Simulation summary

Ge3Pb6Sn (space group Imm2) by DFT-r2SCAN → density of states within about 0.2 eV of the Fermi level 0.191 states/eV per atom
Ta-W-Ru compound Ta5WRu6 (space group Immm) by BLYP → computed band gap 0.00 eV
scheelite-type barium tungstate (space group I41/a), started as I41/a by DFT-PBEsol → elastic constant C33 83.04 GPa, elastic constant C44 26.75 GPa, Poisson's ratio (Hill average) 0.324, longitudinal speed of sound in a polycrystal 3.860 km/s, transverse speed of sound in a polycrystal 1.971 km/s, elastic Debye temperature 258.5 K
C4H4Cl2HgN2O (space group P21/c), at 3 GPa by SCAN+rVV10 → mean electron mass 1.59 electron masses
AgCu7 (space group Fm-3m) by N12 → bulk modulus 130 GPa
HfGeO4 (space group I41/a) by DFT-HSE06 (remark: doubtful: two programs disagree under PBEsol) → mean distance to the nearest neighbour 1.826 Å, shortest distance from O to its first shell of neighbours 1.767 Å, longest distance from O to its first shell of neighbours 1.767 Å
C2Cl3N (space group Cmc21), at 3 GPa by rVV10 → mean electron mass 1.26 electron masses
silica (space group P212121), +1% biaxial strain in the (010) plane by DFT-PBEsol → computed smallest direct gap 5.534 eV [observed: unstrained SiO2 (P42/mnm): optical gap = 8.75 eV (single crystal, 290 K, optical absorption threshold)]
CdCo3V4O12 (cadmium cobalt vanadium oxide) (space group Im-3) by DFT-r2SCAN → volume 9.8 Å³ per atom
BaTa3O8 (barium tantalum oxide) (space group C2/m), on the lattice of BaV3O8 by DFT-PBEsol → density of states within about 0.4 eV of the Fermi level 0.278 states/eV per atom
Cr-Ir compound CrIr7 (space group Fm-3m), +1.5% biaxial strain in the (111) plane by DFT-PBEsol → net moment 0.19 μB per atom
Al2S5SeZn3 (space group R3) by DFT (LDA) → mean electron mass 0.20 electron masses
NbCr3Al2C2 (niobium chromium aluminum carbide) (space group P3m1) by DFT-HSE06 → volume 11.6 Å³ per atom
CdCu2GeTe4 (space group P1) by AM05 (remark: doubtful: it includes the strain energy of another functional's geometry) → energy relative to the I-42m order 52.73 meV/atom
AsCaNPb2 (space group P4/mmm) by DFT-PBEsol → density of states within about 0.2 eV of the Fermi level 0.374 states/eV per atom
Ca-Au-Bi compound CaAuBi (space group P63/mmc) by AM05 → volume 26.5 Å³ per atom [observed: CaAuBi (F-43m): volume = 26.80 Å³/atom (diffraction)]